Simulation summary

Within PET-OMat-S (machine-learned potential), Pb3Hf2S7 [I4/mmm] is found to have a V/N of 25.1 Å3/atom.
Within GGA-PBE, HZO (HfZrO4) [I41/a] (uniaxially strained by -1% along [001]) is found to have a V/N of 11.3 Å3/atom.
Within PET-OMat-S (machine-learned potential), WPt3 [I4/mmm] is found to have a V/N of 15.5 Å3/atom.
Within MACE-MPA-0 (machine-learned potential), BaSrNbZrO6 [Pmmm] is found to have a V/N of 14.5 Å3/atom.
SrCaTi2O6 [Cmcm] ((010) in-plane biaxial strain of -2.25%) was studied in rigid-ion Morse (force field), where its V/N equals 11.5 Å3/atom.
Within GGA-PBEsol, TaCu [R-3m] is found to have a V/N of 15.1 Å3/atom.
MnCoNi2 [Pmmm] was studied in GGA-PBEsol, where its V/N equals 10.7 Å3/atom.
MgHgSeTe [P3m1] was studied in r²SCAN, where its V/N equals 31.0 Å3/atom.
Mg2ZnO3 [P-3m1] ((0001) in-plane biaxial strain of -2.4%) was studied in PET-OMat-S (machine-learned potential), where its V/N equals 9.5 Å3/atom.
Within PET-OMAD-S+D3(BJ) (machine-learned potential), K2NiF4-type Ba2ZrO4 (uniaxially strained by +1.5% along [110]) is found to have a V/N of 16.4 Å3/atom. In the lab, unstrained Ba2ZrO4 (I4/mmm) shows a volume of 17.16 Å³/atom (diffraction).
Within PET-MAD-S 1.6 (machine-learned potential), Ba2ZrTiO6 [P4mm] ((001) in-plane biaxial strain of +3%) is found to have a V/N of 14.5 Å3/atom.
rutile-type calcium bromide [P42/mnm] was studied in SevenNet-0+D3(BJ) (machine-learned potential), where its V/N equals 33.2 Å3/atom. When CaBr2 (Pnnm) is measured, the volume is 32.74 Å³/atom (diffraction).
Zr3GeO8 [I-42m] (+1.6% biaxial strain in the (001) plane) was studied in rigid-ion Morse (force field), where its V/N equals 11.4 Å3/atom. As measured, unstrained Zr3GeO8 (I-42m) has a volume of 10.91 Å³/atom (diffraction).
Within MACE-MPA-0+D3(BJ) (machine-learned potential), MgCdZnO3 [Cm] (+3% uniaxial strain along [001]) is found to have a V/N of 13.4 Å3/atom.
SrCaO2 [P-6m2] was studied in PET-OMAD-S+D3(BJ) (machine-learned potential), where its V/N equals 14.5 Å3/atom.
Within PBE+D3, In4Al2As3Sb3 [P3m1] is found to have a V/N of 30.4 Å3/atom.
SnSiO4 [P2] was studied in revPBE+D3(BJ), where its V/N equals 14.2 Å3/atom.
Within rev-vdW-DF2, InBNAs [P3m1] (at 1 GPa) is found to have a V/N of 14.6 Å3/atom.
vanadium sesquioxide (V2O3) [R-3m] ((0001) in-plane biaxial strain of +0.8%) was studied in PET-MAD-S 1.6 (machine-learned potential), where its V/N equals 18.4 Å3/atom. As measured, unstrained V2O3 (R-3c) has a volume of 9.86 Å³/atom (diffraction).
PbHg3Zn2S6 [P3m1] was studied in GGA-PBE, where its V/N equals 25.8 Å3/atom.
KAl2TaO6 [P4mm] was studied in MACE-MPA-0 (machine-learned potential), where its V/N equals 11.9 Å3/atom.
Within GGA-PBEsol, HfNb2N3 [P4/mmm] (at 6 GPa) is found to have a V/N of 10.6 Å3/atom.
Within MACE-MPA-0 (machine-learned potential), H2InTiO4 [Pm] is found to have a V/N of 9.7 Å3/atom.
Within r²SCAN, YLuAl2O6 [I-42m] (under an applied pressure of 5 GPa) is found to have a V/N of 9.7 Å3/atom.